Ta-V-Re compound TaVRe in Imma, uniaxially strained by +2% along [001] by PBE -> density of states N(E) averaged over approximately EF ± 0.2 eV 0.919 states/eV per atom
GeNBr, free-standing 2D crystal by PBEsol -> ionisation energy 6.5 eV
titanium molybdenum tantalum sulfide (TiMo₂TaS₈) in Pmm2 by LDA+U -> density of states N(E) averaged over approximately EF ± 0.4 eV 0.422 states/eV per atom
Mg2Cu2SiGeO8 in Imm2, +3.6% biaxial strain in the (100) plane by MACE-MPA-0 (machine-learned potential) -> volume 11 A^3/atom
lithium tantalum oxide (Li₅TaO₅) in C2/m, uniaxially strained by -0.8% along [100] by HSE06 -> calculated direct gap Eg,dir 5.363 eV
cobalt nickel silicide (CoNi₄Si₁₀) in I4/mmm, +2% equibiaxial strain in (001) by PBE -> density of states N(E) averaged over approximately EF ± 0.4 eV 0.251 states/eV per atom, E_strained − E_unstrained 4.562 meV atom⁻¹, mean in-plane stress (negative in compression) 2.860 GPa
Bi2InGaO6 in P-6m2, at 6 GPa by LDA -> hole eff. mass (directional harmonic avg.) 1.253 m_e
In2Te5 in I4/m by PET-OMat-S+D3(BJ) (machine-learned potential) -> volume 34 A^3/atom [lab value: In2Te5 (C2/c): volume 35.19 Å³/atom (diffraction)]
Mo-Ru compound Mo₂Ru₃ in P3̄m1 by PW91 -> calculated energy band gap 0.0 eV
yttrium indium copper oxide (YIn₂Cu₃O₆) in C2/m by PBEsol -> calculated direct gap Eg,dir 1.115 eV
tin lead silicide (Sn₄Pb₉Si₃) in P3m1 by PBEsol -> calculated energy band gap 0.0 eV
ZrNiGe₂Si₂ in F222 by PBE -> density of states N(E) averaged over approximately EF ± 0.2 eV 0.589 states/eV per atom
CsPbF2I in Pmmm by RPBE (remark: doubtful) -> hole eff. mass (directional harmonic avg.) 1.545 m_e
AuInF4 in Cmmm by r2SCAN+D3(BJ)-ATM -> volume 17 A^3/atom
ZrO₂ (zirconia) in Pca2₁, +3% equibiaxial strain in (100) by PBE -> hole eff. mass (directional harmonic avg.) 1.383 m_e, E_strained − E_unstrained 26.14 meV atom⁻¹, mean in-plane stress (negative in compression) 12.11 GPa
ordered SnSe₀.₅Te₀.₅ in R3̄m by revPBE -> ΔHf -0.3 eV/atom
GeYSbS4 in I-4m2 by PBEsol -> ΔHf -0.9 eV/atom
AuSbSSe in Amm2, under an applied pressure of 2 GPa by PBE -> density of states N(E) averaged over approximately EF ± 0.2 eV 0.234 states/eV per atom, average Fermi velocity 8.116 10⁵ m/s
Nb-Ru-Cu compound Nb₂RuCu in P4/mmm, uniaxially strained by -1% along [001] by r2SCAN -> length of lattice vector a 3.020 Å, unit-cell edge length c 6.762 Å, ρ 9.435 g/cm^3, mean distance to the closest neighbouring atom 2.722 Å, shortest Cu–neighbor distance in the first coordination shell 2.728 Å, distance from copper to the furthest atom in its first coordination sphere 3.020 Å
alpha-calcium hydride by PBEsol -> ρ 2.040 g/cm^3, mean distance to the closest neighbouring atom 2.269 Å, length of lattice vector a 5.808 Å, unit-cell edge length b 3.532 Å, unit-cell edge length c 6.682 Å, ⟨dNN⟩ (Ca site, 9-fold coordination) 2.373 Å [lab value: density 1.902 g/cm³ (orthorhombic), a = 5.925, b = 3.581, c = 6.776 Å (diffraction, on the paper's own axes)]
4H-germanium in P6₃/mmc, under +3.38% shear between [11̄00] and [0001] by LDA -> E_strained − E_unstrained 3.633 meV atom⁻¹, shearing stress 1.556 GPa
MnCoPd3Ni3 in P4mm, -2% uniaxial strain along [001] by PBE -> net magnetization 1.1 μB/atom
Zr2RuN3 in P-3m1 by PBE -> ρ 8.029 g/cm^3, mean distance to the closest neighbouring atom 2.220 Å, length of lattice vector a 3.292 Å, unit-cell edge length c 7.175 Å, ⟨dNN⟩ (Ru site, 6-fold coordination) 2.154 Å
rubidium copper selenide (Rb₅CuSe₃) in P6̄2m, +2% equibiaxial strain in (112̄0) by PBE (remark: doubtful) -> hole eff. mass (directional harmonic avg.) 2.832 m_e
CuAu-ordered In₀.₅Ga₀.₅Sb in P4̄m2, -1% equibiaxial strain in (001) by LDA (remark: without LO-TO splitting) -> highest Γ-point phonon frequency 212 1/cm
AlNO₄ in P3₂21 by PW91 (remark: doubtful: it includes the strain energy of another functional's geometry) -> ΔHf -1.0 eV/atom
ordered GaTe₀.₂₅Se₀.₇₅ in P3m1, +1% equibiaxial strain in (0001) by PBE -> calculated direct gap Eg,dir 0.254 eV
8H-silicon carbide, uniaxially strained by +1% along [11̄00] by GFN1-xTB (tight binding) -> volume 11 A^3/atom [lab value: unstrained SiC (8-layer polytype, P63mc): volume 10.34 Å³/atom (diffraction)]
Ta2NbGe6 in C222 by LDA -> ΔHf -0.3 eV/atom
HfSi3O8 in P2, -1.5% biaxial strain in the (001) plane by PBE -> calculated direct gap Eg,dir 4.891 eV
GeBi₂Sb₂Te₇ in P3̄m1, uniaxially strained by -1.5% along [112̄0] by rev-vdW-DF2 (remark: doubtful: the gap is so narrow that the bands may be inverted) -> conduction-band effective mass 0.09 m_e
L12 PdCu3 in Pm-3m, started as Pm-3m by PBE -> density of states N(E) averaged over approximately EF ± 0.2 eV 0.369 states/eV per atom, E − E(P4/mmm, form 1) 3.14 meV atom⁻¹